Simulation summary

Within r²SCAN, Ni in Fm-3m is found to have an elastic constant C12 of 181.8 GPa, an elastic constant C44 of 146.3 GPa and a largest spin moment on one atom of 0.721 μB. In experiments on it, the C12 is 152 GPa (single crystal, 298 K), the C44 is 124.7 GPa (single crystal, 293 K, adiabatic) and the ordered moment is 0.6 μB (fcc, for Ni, 0 K, neutron diffraction). fcc Co was studied in GGA-PBE, where its elastic constant C12 equals 170.7 GPa, its elastic constant C44 equals 145.2 GPa, its largest spin moment on one atom equals 1.714 μB, its Poisson's ratio (Hill average) equals 0.291, its longitudinal speed of sound in a polycrystal equals 6.242 km/s and its transverse speed of sound in a polycrystal equals 3.387 km/s. When it is measured, the C12 is 160 GPa (298 K), the C44 is 92 GPa (298 K) and the Poisson's ratio is 0.337 (β (fcc), 298 K). When Co (P63/mmc) is measured, the longitudinal speed of sound is 5.88 km/s (293 K). When Co (cubic close-packed (fcc), nanocrystalline, Fm-3m) is measured, the ordered moment is 1.8 μB (film, 21.6 nm, for Co, 300 K, SQUID magnetometry). When Co (fcc + hcp) is measured, the transverse speed of sound is 2.98 km/s (polycrystal, cast, mixed 33% fcc and 67% hcp).